{"compound": "ZrAuZn2", "space_group": "Fm-3m", "method": "r2SCAN+SOC", "volume [Å³/atom]": 16.4}
{"compound": "AgLi2AsSe4", "space_group": "I-42m", "method": "PET-MAD-S 1.6 (machine-learned potential)", "volume [Å³/atom]": 24.2}
{"compound": "HfZrTi2As2", "space_group": "Cmcm", "method": "DFT-PBEsol", "volume [Å³/atom]": 17.0}
{"compound": "HgCa2Br6", "space_group": "C2/m", "method": "MACE-MPA-0+D3(BJ) (machine-learned potential)", "volume [Å³/atom]": 31.2}
{"compound": "Co4Ni", "space_group": "I4/m", "method": "PET-OMat-S (machine-learned potential)", "volume [Å³/atom]": 10.8}
{"compound": "Au2YMg", "space_group": "P6_3/mmc", "method": "DFT-PBEsol", "volume [Å³/atom]": 20.6}
{"compound": "CuAg2Mg", "space_group": "Fm-3m", "method": "EAM (force field)", "volume [Å³/atom]": 17.4}
{"compound": "Zn2AuBaSi", "space_group": "I4mm", "method": "DFT-r2SCAN", "volume [Å³/atom]": 21.4}
{"compound": "ordered Ga0.5Al0.5P", "space_group": "P2/m", "method": "PET-MAD-S 1.6 (machine-learned potential)", "volume [Å³/atom]": 20.8}
{"compound": "KIrSe2", "space_group": "R-3m", "method": "DFT-PBEsol", "volume [Å³/atom]": 22.4}
{"compound": "SnPd2Y", "space_group": "P6_3/mmc", "method": "DFT-r2SCAN", "volume [Å³/atom]": 20.1, "experiment": "SnPd2Y (Fm-3m): volume = 18.96 Å³/atom (diffraction)"}
{"compound": "Pt3Hf2Mg2", "space_group": "Cm", "method": "DFT-r2SCAN", "volume [Å³/atom]": 18.5}